Computed values

Q: What does PBEsol give for hexagonal Na3Bi (P6_3/mmc)?
A: The frequency of the lowest Γ-point optical mode (negative values denote imaginary frequencies) is 34.14 cm⁻¹.

Q: What does PBE+D3(BJ) give for trigonal Ga4Se3S (P3m1) (-1% uniaxial deformation along [1-100])?
A: The mh* (harmonic average over directions) is 0.261 m0, the strain energy is 0.758 meV/atom and the σ (uniaxial, tension positive) is -0.901 GPa.

Task: estimate the WC result for L11 PtCo (R-3m).
Answer: volume per atom 13.1 Å³/atom
When PtCo (P4/mmm) is measured, the volume is 13.34 Å³/atom (diffraction).

Task: estimate the PBE result for orthorhombic Mn2SSe (C222) (shear strain of +1.12% between the [001] and [100] directions).
Answer: average nearest-neighbour interatomic distance 2.412 Å, minimum first-shell distance around Mn 2.380 Å and longest Mn bond length in the first coordination shell 2.509 Å

Task: estimate the PET-OMAD-S (machine-learned potential) result for rhombohedral Zn5Sn (R32) (remark: without LO-TO splitting).
Answer: top zone-centre optical mode 191 cm⁻¹

Q: What does PBE0 give for tetragonal HfZrO4 (P4/mmm)?
A: The theoretical band gap is 5.74 eV.

Q: What does PBEsol give for rhombohedral CdZn4S5 (R3m)?
A: The volume per atom is 20.2 Å³/atom.

Q: What does PBEsol give for orthorhombic AlTaO4 (Cmc2_1) (external pressure of 5 GPa)?
A: The volume per atom is 11.5 Å³/atom.
As measured, AlTaO4 (C2/m) at ambient pressure has a volume of 11.73 Å³/atom (diffraction).

Task: estimate the r2SCAN+rVV10 result for trigonal GeBi2Sb2S7 (P-3m1).
Answer: CBM effective mass 0.24 m0

Task: estimate the GW (G0W0@PBE) result for trigonal Sc2InN3 (P-3m1) (-1% uniaxial deformation along [0001]).
Answer: theoretical band gap 2.08 eV

Q: What does SevenNet-l3i5 (machine-learned potential) give for trigonal Lu2Ge2O5 (P-3m1) (external pressure of 2 GPa)?
A: The volume per atom is 13.9 Å³/atom.

Q: What does r2SCAN give for CrB-type YbSi (Cmcm) (remark: without LO-TO splitting)?
A: The top zone-centre optical mode is 369 cm⁻¹.

Task: estimate the r2SCAN result for trigonal PbGeSi4 (P3m1).
Answer: volume per atom 23.4 Å³/atom

Task: estimate the PET-OMat-S (machine-learned potential) result for monoclinic CuSbCl4 (P2/m) (remark: doubtful: it includes the strain energy of another functional's geometry).
Answer: E_f -0.79 eV per atom

Q: What does MACE-MPA-0 (machine-learned potential) give for HfZrNb2O8 (C222)?
A: The compression modulus is 136 GPa.

Task: estimate the PBE result for monoclinic SnSiO4 (P2_1) (external pressure of 1.5 GPa).
Answer: unit cell dimension a 5.266 Å, b lattice parameter 4.287 Å, c 7.766 Å, ρ 3.994 g/cm³, average nearest-neighbour interatomic distance 1.751 Å and minimum first-shell distance around Si 1.627 Å

Q: What does PBEsol give for cubic Dy2Hf2O7 (Fd-3m) (+1.5% uniaxial deformation along [110])?
A: The largest single-site spin moment (m_max) is 4.816 Bohr magnetons and the σ (uniaxial, tension positive) is 3.767 GPa.

Q: What does SevenNet-0 (machine-learned potential) give for Cu2FeSiTe4 (Fmm2) (+1.6% biaxial strain in the (001) plane, other dimensions held)?
A: The strain energy is 4.647 meV/atom and the mean in-plane stress (negative in compression) is 1.722 GPa.

Task: estimate the r2SCAN+rVV10 result for CsKSnN2 (P-4m2).
Answer: theoretical band gap 0.00 eV

Task: estimate the HSE06 result for Ta3VO10 (Pm) (at 9 GPa).
Answer: theoretical minimum direct band gap 2.920 eV

Q: What does PBE+D3 give for tetragonal GeO2 (I4_1/amd)?
A: The theoretical band gap is 2.10 eV.
Measurements on GeO2 (rutile, P42/mnm) find a band gap of 4.68 eV (10 K, optical absorption).

Q: What does HSE06 give for ScGe2SbTe5 (P3m1) (at 4 GPa) (remark: doubtful: the step to a band edge, which was taken from another method's bands, may not hold here)?
A: The theoretical minimum direct band gap is 0.371 eV.

Q: What does optB88-vdW give for tetragonal GeBiGaSe4 (I-4m2)?
A: The mean density of states in a window of roughly ±0.2 eV centred on EF is 0.202 states/eV per atom.

Task: estimate the PBE result for cubic Ba2YNbO6 (Fm-3m).
Answer: ρ 5.967 g/cm³, average nearest-neighbour interatomic distance 2.231 Å, unit cell dimension a 8.504 Å and average Y-site bond length (6 nearest neighbors) 2.245 Å
Experiment gives it a density of 6.11 g/cm³ and a = 8.436 Å.